Simulation summary

According to HSE06 hybrid DFT, rhombohedral Ag$_{5}$Ge [R32, rhombohedral] has a volume of 17.6 A^3/atom.
When unstrained In2Si2O7 (C2/m) is measured, the volume is 11.89 Å³/atom (300 K, diffraction). At the r2SCAN meta-GGA level, pyrochlore-type In$_{2}$Si$_{2}$O$_{7}$ (+1% biaxial strain in the (001) plane) shows a volume of 9.7 A^3/atom.